Simulation summary

- tetragonal TiPt8 (No. 139): DFT (r2SCAN) V/N 15.2 Å3/atom [experimental value: volume = 14.96 Å³/atom (diffraction)]
- orthorhombic NiSO4 (No. 63): Boltzmann equation in the hybrid HSE06 (remark: without scattering by spins) ratio of maximum to minimum directional lattice thermal conductivity at 300 K from the Boltzmann transport equation with HSE06 1.43, κL along the lowest-κL direction (HSE06, 300 K) 6.58 W m-1 K-1, average lattice thermal conductivity at 300 K from the Boltzmann transport equation (HSE06) 7.89 W m-1 K-1